Computed values

Within DFT-PBEsol, rhombohedral CsLuS2 (R-3m) is found to have a lowest zone-center optical phonon frequency (negative if imaginary) of 57.05 cm^-1.
Within DFT-PBEsol, trigonal Pt9Cd2In (P-3m1) is found to have a density of states within about 0.4 eV of the Fermi energy of 0.807 states/eV per atom, a Hill shear modulus of 66.38 GPa, a Hill Young's modulus E_H of 181.4 GPa, a highest Γ-point phonon frequency of the simulation cell of 191.1 cm^-1, a ΔE_mix vs. Pm-3m Pt3In and Pm-3m Pt3Cd of 3.181 meV atom⁻¹ and a Voigt-Reuss-Hill Poisson ratio ν_VRH of 0.366.
Within PET-OMat-S+D3(BJ) (machine-learned potential), SO2 (P212121) (remark: without LO-TO splitting) is found to have a highest-frequency Γ mode without LO–TO splitting of 1250 cm^-1. Measurements on SO2 (Aea2) find a highest zone-centre phonon of 1322 cm⁻¹ (infrared absorption).
Within r2SCAN+SOC, trigonal Ta3TiV2C6 (P3m1) is found to have a cell volume per atom of 10.2 Å3/atom.
In2NP (R3m) was studied in PET-OMAD-S (machine-learned potential), where its cell volume per atom equals 20.2 Å3/atom.
Within PET-OMAD-S (machine-learned potential), tetragonal Ca3Zn2Ga (P4/mmm) ((100) biaxial strain, ε = -1%) is found to have a strain energy of 0.770 meV atom⁻¹ and an average in-plane stress (tensile positive) of -0.526 GPa.
Within DFT-PBEsol, rhombohedral Mg2Zn3S3Te2 (R3m) is found to have a cell volume per atom of 24.0 Å3/atom.
CdSiPSb (I212121) was studied in MACE-MPA-0 (machine-learned potential) (remark: without LO-TO splitting), where its highest-frequency Γ mode without LO–TO splitting equals 352 cm^-1.
trigonal ZrGe2O6 (P-31m) (+2.25% shear, axes [11-20] and [0001]) was studied in DFT (LDA), where its average electronic part of the relative permittivity equals 4.610 and its long-wavelength refractive index n_∞ averaged over polarisation directions equals 2.147.
tetragonal MgTiCu2 (P4/mmm) was studied in DFT-HSE06, where its net magnetization equals 0.23 Bohr magnetons per atom.
Within vdW-DF2, PbSnSSe (R3m) (+1.6% uniaxial strain along [1-100]) is found to have a strain energy of -0.975 meV atom⁻¹ and a stress along the uniaxial loading direction (positive for tension) of -0.461 GPa.
Within DFT-r2SCAN, epsilon1-copper germanide (Pmmn) ((001) biaxial strain, ε = -0.75%) (remark: without LO-TO splitting) is found to have a highest-frequency Γ mode without LO–TO splitting of 248 cm^-1.